Simulation summary

compound & symmetry & case & measured & theory & remark & result \\
\hline
Ba2InSbSe5 & Cmc21 & - & volume = 29.56 Å³/atom (153 K, diffraction) & r2SCAN+rVV10 & - & volume 29.9 Å³/atom \\
orthorhombic Y2SO6 & P2_12_12_1 & - & - & r2SCAN & - & net moment 0.00 μB/atom \\
monoclinic InBi3Te6 & Cm & temperature: 300 & - & r2SCAN+rVV10 & - & lattice thermal conductivity in its best direction at 300 K by the Boltzmann equation in r2SCAN 1.01 W/(m K); mean lattice thermal conductivity with one isotope of each element at 300 K by the Boltzmann equation in r2SCAN 0.78 W/(m K); share of the heat-carrying phonons' scattering that is by four-phonon collisions at 300 K by the Boltzmann equation in r2SCAN 10.9 %; free path beyond which half of the heat is carried at 300 K by the Boltzmann equation in r2SCAN 22.7 nm \\
rhombohedral AuSiP & R3m & - & - & HSE06+D3 & - & net moment 0.00 μB/atom \\
tetragonal HoSe2(111) slab & P4/nmm & - & - & r2SCAN+rVV10 & - & work function 4.74 eV \\
hexagonal BiNi2Te & P-6m2 & - & - & r2SCAN+rVV10 & - & energy of formation -0.11 eV/atom \\
NaCd2 & P6/mmm & (10-11) surface & - & r2SCAN+rVV10 & - & work function 3.31 eV \\
orthorhombic CuBaCl3 & Cmcm & - & - & r2SCAN+rVV10 & - & energy of formation -1.98 eV/atom \\
orthorhombic GaY2Ge2 & Immm & - & - & optB86b-vdW & - & energy of formation -0.79 eV/atom \\
Ti2V & I4/mmm & - & - & PBEsol & - & net moment 0.00 μB/atom \\
LaGaTe2 & R-3m & - & - & r2SCAN & - & density 5.54 g/cm³; energy above competing phases 143 meV/atom; cohesive energy 3.97 eV/atom \\
Pr2Rh2Cu & Cmce & (021) surface & - & PBEsol & - & surface energy 1.30 J/m2 \\
cubic ordered In1.5Ga0.5O3 & Ia-3 & - & - & r2SCAN & - & net moment 0.00 μB/atom \\
tetragonal ordered AgIn0.5Ga0.5Te2 & I-4 & - & - & r2SCAN & - & bulk modulus 44 GPa \\
orthorhombic RhNi3Si4(211) slab & Pmn2_1 & no spin & - & r2SCAN & - & surface energy 1.88 J/m2 \\
trigonal Cu2ThP2 & P-3m1 & - & - & ensemble Monte Carlo (on r2SCAN's valleys corrected by HSE06) & - & fall of the electrons' velocity between the field of its maximum and twice that field 13 %; maximum drift velocity of electrons 0.98 10⁷ cm/s; field at which electrons reach 90% of their maximum velocity 11 kV/cm; electron mobility along the field by Monte Carlo 1300 cm²/(V s); mean energy of electrons at 100 kV/cm 0.347 eV; mean velocity of electrons over their first 50 nm at 100 kV/cm 1.22 10⁷ cm/s \\
tetragonal Cu2CaSi2 & I4/mmm & - & volume = 16.32 Å³/atom (diffraction) & r2SCAN & - & volume 16.0 Å³/atom \\
monoclinic ZrHf4N6 & C2/m & - & - & r2SCAN & - & volume 12.5 Å³/atom \\
monoclinic InBiO4 & P2_1/c & temperature: 300 & - & HSE06 & - & lattice thermal conductivity in its best direction at 300 K by the Boltzmann equation in HSE06 20.36 W/(m K); mean lattice thermal conductivity with one isotope of each element at 300 K by the Boltzmann equation in HSE06 16.75 W/(m K); share of the heat-carrying phonons' scattering that is by four-phonon collisions at 300 K by the Boltzmann equation in HSE06 5.3 %; free path beyond which half of the heat is carried at 300 K by the Boltzmann equation in HSE06 53.3 nm; lattice thermal conductivity along a at 300 K by the Boltzmann equation in HSE06 15.62 W/(m K); lattice thermal conductivity along b at 300 K by the Boltzmann equation in HSE06 14.99 W/(m K) \\
Cu2GaBSe4 & I-4 & - & - & AMSET without the carriers' screening of phonons (r2SCAN's bands fitted to HSE06's, with spin-orbit coupling) & - & Seebeck coefficient with 10¹⁹ electrons per cm³ at 600 K by AMSET -172 μV/K; rate at which polar phonons scatter electrons in the pure crystal at 600 K 27.1 per ps; share of polar phonons in the pure crystal's scattering of electrons at 600 K 90 %; conductivity with 10¹⁹ electrons per cm³ at 600 K by AMSET 287 S/cm \\
YCr2AsO8 & Cm & - & - & r2SCAN+U & - & shear modulus 25 GPa; Young's modulus 67 GPa \\
triclinic AlIn2AsSe3 & P1 & temperature: 900 & - & Boltzmann equation in r2SCAN+rVV10 & - & mean width of the phonons, as a share of their frequency, at 900 K by the Boltzmann equation in r2SCAN 4.24 % \\
monoclinic Ni2DyB2 & C2/c & - & - & r2SCAN & - & resistivity at 300 K of a square wire 8 nm wide in r2SCAN, with any correction for spin-orbit coupling 47.3 μΩ cm; Drude lifetime of the electrons at 300 K in r2SCAN, with any correction for spin-orbit coupling 9.1 fs; phonon-limited resistivity at 77 K by Ziman's formula in r2SCAN, with any correction for spin-orbit coupling 5.45 μΩ cm; plasma energy in r2SCAN, with any correction for spin-orbit coupling 3.51 eV; rise of the phonon-limited resistivity with temperature at 300 K in r2SCAN, with any correction for spin-orbit coupling 0.410 % per K; ratio of the highest to the lowest resistivity by direction 2.11 \\
orthorhombic Re2ThSiC & Cmcm & - & - & r2SCAN & - & volume 16.2 Å³/atom \\
monoclinic GaAg2BO4 & Pc & - & - & HSE06 & - & theoretical band gap 2.22 eV \\
IrPt4 & R-3m & (01-15) surface & - & r2SCAN & - & surface energy 1.79 J/m2 \\
tetragonal MnSmSi & P4/nmm & - & - & r2SCAN+rVV10 & - & density 6.43 g/cm³; energy above competing phases 24 meV/atom; states at Fermi level 1.02 per eV per atom \\
Ti4SiN2 & Cmcm & - & - & isotropic Eliashberg theory in r2SCAN & - & superconducting temperature by isotropic Eliashberg theory 0.6 K \\
Zr3TiO8 & Fmm2 & - & - & r2SCAN+rVV10 & - & net moment 0.00 μB/atom \\
orthorhombic SnNiEr & Pnma & - & - & r2SCAN, for the best-conducting or the mean polarisation & above a zero of ε1 at 1.23 eV that is too damped to count & energy of the lowest plasmon for the best-conducting or the mean polarisation 14.91 eV \\
AlSiCN & Pmn21 & - & - & r2SCAN & - & mean electron mass 0.45 m_e \\
trigonal Ta2MnBa3O9 & P-3m1 & - & - & r2SCAN & - & shear modulus 78 GPa; Young's modulus 200 GPa \\